According to r²SCAN+rVV10, NbCo<sub>2</sub>Pt (P4/mmm) (constrained to the NbCo<sub>2</sub>Ni lattice) has a density of states within about 0.2 eV of the Fermi level of 0.284 states/eV per atom, a mean Fermi velocity of 4.209 10⁵ m/s, a spin polarisation near the Fermi level of -63.80 % and a largest spin moment on one atom of 0.649 μB.
At the r2SCAN level, W<sub>3</sub>Mo (R-3m) ((0001)-plane biaxial strain: -1%) shows a lattice constant a of 8.871 Å, a lattice constant c of 2.770 Å, a density of 17.09 g/cm³, a mean distance to the nearest neighbour of 2.722 Å, a shortest distance from W to its first shell of neighbours of 2.722 Å and a longest distance from W to its first shell of neighbours of 2.770 Å.
At the PBE+D3(BJ) level, AlB<sub>3</sub>P<sub>4</sub> (Imm2) (remark: doubtful) shows a density of states within about 0.2 eV of the Fermi level of 0.047 states/eV per atom.
At the r2SCAN level, cubic perovskite PbHfO<sub>3</sub> (remark: doubtful: it includes the strain energy of another functional's geometry) shows an energy of formation of -2.8 eV/atom.
When LiCl (Fm-3m) is measured, a = 5.13 Å (cF8) and the density is 2.07 g/cm³ (cubic, 298 K). According to r2SCAN, rock-salt LiCl (Fm-3m) has a lattice constant a of 5.091 Å, a density of 2.134 g/cm³, a mean distance to the nearest neighbour of 2.546 Å and a shortest distance from Li to another atom of 2.546 Å.
According to PET-OMat-S (machine-learned potential), CoPt<sub>3</sub>Si<sub>4</sub> (Pm) has a bulk modulus of 181 GPa.
At the SevenNet-0 (machine-learned potential) level, MnRuPt3Ni3 (P4mm) (+2% biaxial strain in the (001) plane) (remark: doubtful: it relaxed to a cell whose proportions differ from the given one's by over 8%) shows a volume of 13 Å³/atom.
At the PBEsol level, YbC<sub>6</sub> (P6<sub>3</sub>/mmc) ((0001)-plane biaxial strain: -0.75%) shows a lowest optical phonon at the zone centre (negative if imaginary) of 59.44 cm⁻¹.
According to SevenNet-0 (machine-learned potential), Na<sub>2</sub>SeO (P-6m2) has a volume of 19 Å³/atom.
At the rigid-ion Morse (force field) level, SnSiO<sub>4</sub> (Fmmm) (remark: without LO-TO splitting) shows a top optical phonon of 1006 cm-1.
At the AM05 level, Ti<sub>4</sub>CoAl<sub>7</sub> (Imm2) (-4.5% equibiaxial strain in (001), other strain components zero) shows a density of states within about 0.4 eV of the Fermi level of 0.532 states/eV per atom, an energy relative to the unstrained cell of 62.71 meV/atom and a mean in-plane stress, positive in tension of -16.75 GPa.
According to LDA, HgAg<sub>3</sub> (Pm-3m) (constrained to the HgTi<sub>3</sub> lattice) has a lowest optical phonon at the zone centre (negative if imaginary) of 101.6 cm⁻¹.
According to PBEsol, NbAs (I4<sub>1</sub>md) (constrained to the NbP lattice) has a shear modulus (Hill average) of 110.2 GPa, a Young's modulus (Hill average) of 291.0 GPa, an elastic constant C11 of 411.7 GPa, an elastic constant C12 of 251.6 GPa, an elastic constant C13 of 209.4 GPa and an elastic constant C33 of 312.1 GPa.
According to RPBE, Eu<sub>2</sub>CdZn (P4/mmm) (at p = 3 GPa) has a net moment of 3.6 μB/atom.
Experimentally, AgInTe2 (I-42d) has a volume of 33.02 Å³/atom (diffraction). At the PBE level, chalcopyrite AgInTe<sub>2</sub> shows a volume of 35 Å³/atom.
According to LDA, YInN<sub>2</sub> (R-3m) has an elastic Debye temperature of 496.2 K.